Measurements on unstrained ScTlS2 (P63/mmc) find a band gap of 1.51 eV (optical). When ScTlS2 (P6_3/mmc) (under biaxial strain of -1% in the (10-10) plane) is calculated with HSE06, the calculated band gap is 1.44 eV. We ran GLLB-SC on PbTi2SnO6 (P4/mmm) (under an applied pressure of 6 GPa) and found that its calculated band gap is 2.27 eV. When NaLaZr2O6 (P4/mmm) (under an applied pressure of 16 GPa) is calculated with HSE06+D3(BJ)-ATM, the calculated band gap is 4.82 eV. We ran rev-vdW-DF2 on Pb3GeO4 (Cm) and found that its calculated band gap is 1.40 eV. When Ga6PAs5 (P3m1) (under biaxial strain of +2.4% in the (10-10) plane) is calculated with PBE0@PBE, the calculated band gap is 1.53 eV. We ran PBE on Rb2SnGeBr6 (P4/mmm) and found that its calculated band gap is 0.00 eV. We ran r²SCAN on ordered Hg0.5Mg0.5Se (P3m1) and found that its calculated band gap is 0.67 eV. Measurements on SiC (F-43m) find a band gap of 2.2 eV (3C, bulk). We ran revPBE on zinc-blende carborundum and found that its calculated band gap is 1.39 eV. When Cd0.5Zn0.5S0.5Se0.5 (wurtzite, P63mc) is measured, the band gap is 2.43 eV (film, 300 K, optical transmission). We ran PBEsol on CdZnSSe (Pmm2) (under biaxial strain of +2% in the (010) plane) and found that its calculated band gap is 0.87 eV. We ran r²SCAN+rVV10 on ScAlBN3 (Cmcm) (at the lattice parameters of GaAlBN3) and found that its calculated band gap is 1.97 eV. We ran PBE0@PBE on ordered Ga0.5Al0.5Sb (P3m1) (uniaxial strain ε = +1.5% along [11-20]) and found that its calculated band gap is 1.44 eV. When BaMnSb2 (I4/mmm) (under biaxial strain of +1.2% in the (100) plane) is calculated with PBEsol, the calculated band gap is 0.00 eV. We ran HSE06 on VPO5 (C2/m) (+4.5% shear strain between [010] and [100]) and found that its calculated band gap is 3.30 eV. We ran SCAN on TiMoRh3Co3 (P4mm) and found that its calculated band gap is 0.00 eV. When ordered CdS0.5Se0.5 (P3m1) (under biaxial strain of +2.25% in the (11-20) plane) is calculated with HSE06@PBE, the calculated band gap is 1.35 eV. Measurements on unstrained Cr3Si (A15, Pm-3n) find a band gap of 0 eV (metallic, no gap). We ran LDA on trichromium silicide (Pm-3n) ([110], [001] shear strain component = +6.75%) and found that its calculated band gap is 0.00 eV. When SnPbSTe (Pmn2_1) is calculated with HSE06@PBE, the calculated band gap is 0.65 eV. When InGaSeS (P3m1) (at 4 GPa) is calculated with HSE06, the calculated band gap is 1.57 eV. Measurements on unstrained VOCl (orthorhombic layered oxyhalide (FeOCl type), Pmmn) find a band gap of 2.0 eV (optical absorption). When VOCl (Pmmn) (+1.5% biaxial strain in the (001) plane) is calculated with rVV10, the calculated band gap is 0.00 eV. In experiments on unstrained BaZrO3 (perovskite, Pm-3m), the band gap is 5.0 eV (powder, optical spectroscopy). When cubic barium zirconium oxide (Pm-3m) (uniaxial strain ε = +2.4% along [111]) is calculated with GW (G₀W₀@PBEsol), the calculated band gap is 4.62 eV. We ran PBE on SnGe2O6 (C222) and found that its calculated band gap is 2.43 eV. When HfTa2C3 (Immm) (-1.5% biaxial strain in the (001) plane) is calculated with LDA, the calculated band gap is 0.00 eV. We ran HSE06@PBE on TaNbO5 (P2/m) (-1.5% biaxial strain in the (010) plane) (remark: doubtful: the step to a band edge, which was taken from another method's bands, may not hold here) and found that its calculated band gap is 3.68 eV. We ran PBE on RhPtGa2 (P4/mmm) and found that its calculated band gap is 0.00 eV.